First-principles data

LiNbO$_2$ in P6$_3$/mmc, #194 was studied in DFT (PBEsol), where its volume per atom equals 9.4 Å³ per atom. In the lab, it shows a volume of 9.66 Å³/atom (diffraction).
AgPd$_2$Zn in P4/mmm, #123 was studied in hybrid DFT (HSE06), where its volume per atom equals 15.2 Å³ per atom.
scheelite-type O$_4$ScV in I4$_1$/a, #88 (under biaxial strain of +1.5% in the (001) plane) was studied in DFT (PBEsol), where its volume per atom equals 10.4 Å³ per atom. As measured, unstrained O4ScV (I41/amd) has a volume of 11.79 Å³/atom (296 K, diffraction).
Within PET-OMat-S (machine-learned potential), BaCaO₄Sr₂ in Cmmm is found to have a volume per atom of 17.8 Å³ per atom.
H₄PbNCl₃ in No. 146 was studied in PET-MAD-S 1.6 (machine-learned potential), where its volume per atom equals 19.6 Å³ per atom.
Within DFT (PBEsol), As$_4$In$_5$Sb in I-4m2, #119 is found to have a volume per atom of 29.5 Å³ per atom.
VW in Pm-3m, #221 was studied in vdW-DF2, where its volume per atom equals 15.4 Å³ per atom.
BeFH in I2$_1$2$_1$2$_1$, #24 was studied in DFT (PBEsol), where its volume per atom equals 10.5 Å³ per atom.
Within BEEF-vdW, Ca3In2Ge in Cmmm is found to have a volume per atom of 27.8 Å³ per atom.
O$_6$Os$_2$Sr in P-31m, #162 was studied in DFT (r2SCAN), where its volume per atom equals 14.0 Å³ per atom.
Cu$_2$Ge$_2$LaMg in P-3m1, #164 was studied in DFT (PBEsol), where its volume per atom equals 18.0 Å³ per atom.
Al$_2$As$_3$B in P3m1, #156 (under biaxial strain of +2% in the (0001) plane) was studied in DFT (r2SCAN), where its volume per atom equals 20.5 Å³ per atom.